* Sr$_{2}$Ca$_{4}$Te$_{5}$Se (space group C2/m, #12): DD-r²SCANH computed band gap 2.94 eV
* LuGa$_{2}$N$_{3}$ (lutetium gallium nitride) (space group Imm2, #44): HSE06 computed band gap 2.84 eV
* B$_{2}$PSb (space group R3m, #160), (11$\bar{2}$0) plane strained biaxially by +1.5%: HSE06 computed band gap 0.82 eV
* Sc$_{4}$PdNi$_{2}$Cu intermetallic (space group R$\bar{3}$m, #166), +3% [0001]/[1$\bar{1}$00] shear strain: r²SCAN-L computed band gap 0.00 eV
* Nb6CN5 (space group P-31m): HSE06 computed band gap 0.00 eV
* Cd3PbSe4 (space group R3m): optB88-vdW computed band gap 0.82 eV
* indium monosulfide (space group Pnnm, #58), (001) plane strained biaxially by -0.8%: HSE06 (remark: doubtful: the result may owe much to the strain of another method's geometry) computed band gap 2.25 eV; vs experimental value: unstrained InS (Pnnm): band gap 1.9 eV (single crystal, 300 K, optical measurements)
* K2NaCuF6 (space group Fm-3m): HISS computed band gap 5.06 eV